Calculated properties

crystal & space group & theory & result & expt. \\
\hline
Ba2HgS5 & Pnma & BLYP & lattice constant a 12.468 Å; lattice constant b 9.074 Å; lattice constant c 8.714 Å & a = 12.19, b = 8.677, c = 8.371 Å (293 K, diffraction, on the paper's own axes) \\
211 MAX phase AlTa$_2$C & - & optB88-vdW & lattice constant a 3.097 Å; lattice constant c 13.906 Å & a = 3.075, c = 13.83 Å \\
matlockite-type PbBrF & - & optB88-vdW & lattice constant a 4.205 Å; lattice constant c 7.656 Å & a = 4.18, c = 7.59 Å \\
sulvanite Cu3NbS4 & P-43m & BEEF-vdW & lattice constant a 5.578 Å & a = 5.5 Å (294 K, diffraction) \\